Calculated properties

When SnCu3Ni3Li [#38] (-1.6% biaxial strain in the (100) plane) is calculated with r2SCAN meta-GGA, the lattice parameter a is 4.235 Å, the unit-cell parameter b is 5.104 Å, the c-axis lattice parameter is 8.898 Å, the density ρ is 8.503 g/cm^3, the mean nearest-neighbor separation is 2.490 Å and the d_min(Cu–first shell) is 2.465 Å. We ran PW91 on ε-ZrH2 [I4/mmm] (at 8 GPa) and found that its electronic density of states near the Fermi level (within about 0.2 eV) is 0.186 states/eV per atom. We ran DFT (PBEsol) on ceric oxide [#136] and found that its mean atomic volume is 16 Å³ per atom. Measurements on CeO2 (Fm-3m) find a volume of 13.20 Å³/atom (diffraction). We ran DFT (PBEsol) on an atomically thin sheet of germanium(II) sulfide and found that its CBM depth below vacuum is 3.3 eV. When LiAgP2S6 [C2] (-1.5% biaxial strain in the (010) plane) is calculated with DFT (PBEsol) (remark: doubtful), the m_h* (harmonic average over directions) is 0.926 mₑ. When GaB3N2As2 [#156] is calculated with SCAN, the calculated E_g is 0.0 eV. When an atomically thin sheet of iron diiodide (+2% biaxial strain in its plane) is calculated with DFT (PBEsol) (remark: not the ground state), the magnetization M is 1.3 μ_B/atom. We ran r2SCAN meta-GGA on Al4NiPt2Co [#38] (+1.5% biaxial strain in the (001) plane) and found that its mean atomic volume is 13 Å³ per atom. When ordered Mg0.5Zn0.5O [#156] (+0.5% biaxial strain in the (0001) plane) is calculated with HSE06@PBE, the calculated E_g is 3.3 eV. Experiment gives Mg0.5Zn0.5O (alloy, P63mc) a band gap of 4.5 eV (film). When B-phase vanadium(IV) oxide (+1.6% biaxial strain in the (001) plane) is calculated with r2SCAN meta-GGA, the magnetization M is 0.3 μ_B/atom. We ran DFT (PBEsol) on an atomically thin sheet of dibismuth triselenide and found that its average two-dimensional elastic modulus E_2D is 25.39 N/m. When Ni3Pt [#47] (+0.8% uniaxial strain along [010]) is calculated with WC, the electronic density of states near the Fermi level (within about 0.2 eV) is 1.567 states/eV per atom, the spin polarization near E_F is -72.35 % and the maximum atom-resolved spin moment is 0.700 μ_B. We ran DFT (PBEsol) on Mg4SnGeSi2O12 [P1] (+2% biaxial strain in the (100) plane) (remark: doubtful) and found that its m_h* (harmonic average over directions) is 4.088 mₑ. When AuScGe [#216] is calculated with vdW-DF-cx, the calculated smallest direct gap is 0.472 eV. When a sheet of Sn4STe7 (on the lattice of Mo4STe7) is calculated with DFT (PBE), the mean nearest-neighbor separation is 2.870 Å, the separation of the outermost nuclei along the surface normal is 16.06 Å and the average nearest-neighbor distance at the 8-coordinate Sn site is 3.193 Å. We ran PBE+D3(BJ) on ε-InSe [P-6m2] and found that its calculated smallest direct gap is 0.325 eV. When InSe (P-6m2) is measured, the band gap is 1.31 eV (4 K, near-band-edge photoluminescence peak). When TiCu [R-3m] is calculated with DFT (PBE), the formation energy is 0.1 eV/atom. Measurements on TiCu (P4/nmm) find a formation enthalpy of -22.25 kJ/mol, or -0.1153 eV/atom (calorimetry). When a sheet of In2GaSe3 is calculated with HSE06@PBE, the IP is 6.3 eV. When Ga3In3P5As [#156] is calculated with GFN1-xTB (tight binding), the compression modulus is 67 GPa. When GeSi3C4 [Amm2] is calculated with DFT (PBEsol), the density ρ is 3.966 g/cm^3, the mean nearest-neighbor separation is 1.894 Å, the lattice parameter a is 3.119 Å, the unit-cell parameter b is 6.239 Å, the c-axis lattice parameter is 8.817 Å and the average nearest-neighbor distance at the 4-coordinate Ge site is 1.952 Å. When AlInO3 [#161] (+1% biaxial strain in the (10-10) plane) is calculated with DFT (PBE) (remark: doubtful), the m_h* (harmonic average over directions) is 2.632 mₑ. When CoVB2 [#119] (at 2.5 GPa) is calculated with PET-MAD-S 1.6 (machine-learned potential), the mean atomic volume is 8 Å³ per atom. When ScGe2SbS5 [#156] is calculated with rVV10, the density ρ is 3.924 g/cm^3, the mean nearest-neighbor separation is 2.659 Å, the lattice parameter a is 3.864 Å, the c-axis lattice parameter is 15.46 Å and the average distance from the S site to its first coordination shell is 2.710 Å. We ran DFT (PBE) on Cd2K3Cl7 [#139] (-2.25% biaxial strain in the (100) plane) and found that its calculated smallest direct gap is 2.914 eV. We ran DFT (PBEsol) on Ni3Co3Cu2 [#115] and found that its density ρ is 9.372 g/cm^3, its mean nearest-neighbor separation is 2.460 Å, its lattice parameter a is 3.491 Å, its c-axis lattice parameter is 6.977 Å and its average nearest-neighbor distance at the 12-coordinate Cu site is 2.468 Å. We ran DFT (PBE) on ordered PbSe0.5Te0.5 [#166] and found that its mean atomic volume is 33 Å³ per atom. When ZrFe2Si2 [#139] (-1.2% biaxial strain in the (001) plane) is calculated with DFT (PBE), the calculated E_g is 0.0 eV. We ran DFT (PBE) on R-diniobium pentoxide (+1.5% uniaxial strain along [010], other dimensions held) and found that its E_strain is 2.852 meV/atom and its uniaxial stress σ (positive in tension) is 4.162 GPa. When SbSe3 [#123] (+3.6% shear strain between [001] and [100]) is calculated with DFT (PBEsol), the calculated E_g is 0.0 eV. When ordered Cd0.5Hg0.5S [#25] is calculated with DFT (PBE), the mean atomic volume is 27 Å³ per atom. When ordered GeS0.5Te0.5 [#8] (-2.4% uniaxial strain along [100]) is calculated with HSE06 hybrid DFT, the calculated smallest direct gap is 0.903 eV. We ran PET-OMat-S (machine-learned potential) on BeZnSe2 [P3m1] (+1.5% shear strain between [1-100] and [0001]) and found that its E_strain is 0.489 meV/atom and its τ is 0.497 GPa.